DFT results

A sheet of AlN (aluminum nitride) was studied in HSE06, where its calculated band gap equals 4.00 eV.
rutile (TiO₂) was studied in HSE06, where its calculated band gap equals 3.32 eV. When TiO2 (P42/mnm) is measured, the band gap is 3.0 eV (rutile, direct).
Within PBE, Sr₂BiVO₆ (strontium bismuth vanadium oxide) (P4/mmm) (remark: not the ground state) is found to have a calculated band gap of 0.00 eV.
Within HSE06@PBE, InGaAlN3 (P3m1) (at 3 GPa) is found to have a calculated band gap of 1.95 eV.
Within HSE06, Mo₄SSeTe₆ (P3m1) (biaxial ε_∥ = -0.8%, (0001) plane) is found to have a calculated band gap of 0.61 eV.
Within GLLB-SC, SnGeSi₁₀ (Cm) is found to have a calculated band gap of 0.85 eV.
Within LDA, intermetallic Fe₇Pd (Cmmm) is found to have a calculated band gap of 0.00 eV.
Within LDA, L11 CuNi (biaxial ε_∥ = -2.4%, (0001) plane) is found to have a calculated band gap of 0.00 eV.
B4 MgSe (shear strain of +3.6% between the [0001] and [112̄0] directions) was studied in LDA, where its calculated band gap equals 2.26 eV. Experiment gives unstrained MgSe (zinc blende, F-43m) a band gap of 4.05 eV (300 K).
Within r²SCAN0, Li4PCl (R-3m) is found to have a calculated band gap of 2.39 eV.
Na₂FeO₄ (sodium iron oxide) (Cmcm) (biaxial ε_∥ = -1.6%, (001) plane) was studied in r2SCAN, where its calculated band gap equals 1.31 eV.
Within PBEsol, Hf₂TiWO₈ (hafnium titanium tungsten oxide) (Pmmm) is found to have a calculated band gap of 0.00 eV.
Within HSE06@PBE, α-AlLiO₂ is found to have a calculated band gap of 8.01 eV.
wurtzite GaP (P6₃mc) was studied in PBE, where its calculated band gap equals 1.28 eV. In the lab, GaP (P63mc) shows a band gap of 2.19 eV (nanostructure, film, 10 K, photoluminescence excitation).
Within GW (G₀W₀@PBE), HfCaO₂S (P4/mmm) (at 3 gigapascals) is found to have a calculated band gap of 3.57 eV.
Zr₃VN₄ (zirconium vanadium nitride) (Pm3̄m) (biaxial ε_∥ = +1%, (001) plane) was studied in LAK, where its calculated band gap equals 0.00 eV.